DFT results

1. Zr2WSe7 (Pm): r2SCAN+rVV10 formation energy -1.05 eV atom⁻¹
2. B1 ThSb: r2SCAN+rVV10 mass per unit volume 9.18 g/cm^3, formation energy with respect to competing phases -46 meV per atom, E_coh 5.66 eV atom⁻¹, density of states at the Fermi energy 0.73 per eV per atom
3. AgSiF6(110) (P-1, triclinic): DFT-r2SCAN E_surf 0.18 J/m^2
4. C14H6N6Se (P1, triclinic): r2SCAN+D4 modulus of rigidity 6 GPa, Young modulus 17 GPa
5. InThMo2N5 (P4/mmm, tetragonal): DFT-r2SCAN formation energy -0.59 eV atom⁻¹
6. CsCoO2 (Fdd2): r2SCAN+U largest local moment 2.69 μ_B, μ0M 0.00 T, ferromagnetic stabilization energy relative to the lowest competing magnetic order -280 meV per magnetic atom [measured: CsCoO2 (Cmce): ordered moment 2.628 μB (for Co, 300 K, neutron powder diffraction)]
7. SrLaFe3O7 (P21): r2SCAN+U modulus of rigidity 36 GPa, Young modulus 97 GPa
8. Li2Zn3P2H2 (Pmm2, orthorhombic): DFT-r2SCAN formation energy -0.38 eV atom⁻¹
9. Rb4Ba6Ni5Ir5O30 (R-3m), (01-15) surface: DFT-r2SCAN E_surf 0.74 J/m^2
10. Al2Te2S (P2_1/c, monoclinic): r2SCAN+rVV10 mass per unit volume 3.94 g/cm^3, formation energy with respect to competing phases 41 meV per atom, E_coh 3.85 eV atom⁻¹
11. Mg3IrO6 (Ia-3, cubic): DFT-r2SCAN modulus of rigidity 79 GPa, Young modulus 200 GPa
12. VPt2Al4 (R-3m, rhombohedral): DFT-r2SCAN magnetic moment per atom 0.36 μB/atom
13. GeS2 (P4_2/nmc, tetragonal): DFT-r2SCAN magnetic moment per atom 0.00 μB/atom
14. LaMn2N2 (P-3m1, trigonal): DFT-r2SCAN bulk modulus K 133 GPa
15. Zr8CoPd8CuPb8 (P-42m, tetragonal): DFT-r2SCAN mass per unit volume 10.25 g/cm^3, E_coh 4.73 eV atom⁻¹, density of states at the Fermi energy 0.20 per eV per atom
16. PbZr2O2(001) (I4/mmm, tetragonal): DFT-PBEsol electron work function 5.04 eV